PbCrF$_6$ [Fm$\bar{3}$m] by GGA-PBEsol (remark: without LO-TO splitting) => maximum zone-center phonon frequency (no LO-TO splitting) 614 cm-1
Ag$_8$Ga [I4/mmm], with the lattice vectors of Ag$_8$Pb by PET-OMat-S (machine-learned potential) => bulk modulus 54 GPa
FeIr$_2$ [C2/m], up-up-down magnetic order by DFT-LDA (remark: doubtful) => energy referenced to the calculation started from parallel spins -3.081 meV per Fe atom
W$_4$ReMo$_3$Sn$_4$ [Amm2], (100)-plane biaxial strain: -0.75% by HSE => calculated energy gap 0.0 eV
titanium diselenide (TiSe$_2$) [Pbcn], with the lattice vectors of PbSe$_2$ by r²SCAN => calculated energy gap 0.6 eV [experiment: unstrained TiSe2 (P-3m1): band gap = 0.07 eV]
CdRuNi2C [P4/mmm] by MACE-MPA-0 (machine-learned potential) => G$_{VRH}$ 60.10 GPa, Young's modulus (Voigt–Reuss–Hill average) 160.0 GPa, C$_{11}$ 236.4 GPa, C$_{12}$ 117.1 GPa, C$_{13}$ 104.4 GPa, C$_{33}$ 302.6 GPa
CaAgBi [P4/nmm] by PET-OMat-S (machine-learned potential) => bulk modulus 39 GPa
orthorhombic TiMoIr₂Co₄ [#65] by SevenNet-l3i5 (machine-learned potential) => atomic volume 13 Å³/atom
ZrP$_2$O$_6$H$_2$ [P$\bar{3}$m1], (0001)-plane biaxial strain: +1.6% by DFT-LDA => calculated lowest direct bandgap 4.060 eV
ScPtAuCu [Pmmm], with the lattice vectors of ScPtNiCu by optB88-vdW => DOS near E$_F$ (about ±0.2 eV) 0.670 states/eV per atom, Fermi-surface average of v$_F$ 3.440 10⁵ m/s
Mg$_3$WN$_4$ [C2/m], (001)-plane biaxial strain: +1% by r²SCAN => atomic volume 12 Å³/atom
Sc$_2$Hf$_2$O$_7$ [Fd$\bar{3}$m] by SevenNet-l3i5 (machine-learned potential) => G$_{VRH}$ 82.54 GPa, Young's modulus (Voigt–Reuss–Hill average) 212.8 GPa, C$_{11}$ 329.1 GPa, C$_{12}$ 87.37 GPa, C$_{44}$ 63.67 GPa, polycrystalline Poisson's ratio ν (Hill average) 0.289
NpOSe [P4/nmm] by HSE (remark: doubtful: the run may have ended in a false, metastable or unconverged electronic or spin state) => calculated energy gap 0.0 eV
W$_2$RuCo$_2$Si$_4$ [P3m1] by r²SCAN => a-axis lattice constant 3.940 Å, c-axis length 9.640 Å, volumetric mass density 8.956 g/cm3, nearest-neighbor distance averaged over all atoms 2.381 Å
NaNCO [Cmcm], at 8 GPa by GLLB-SC (remark: doubtful) => orientationally averaged effective hole mass (harmonic average) 2.903 m₀
BaSrHfS$_4$ [Cmmm] by SevenNet-0 (machine-learned potential) => atomic volume 27 Å³/atom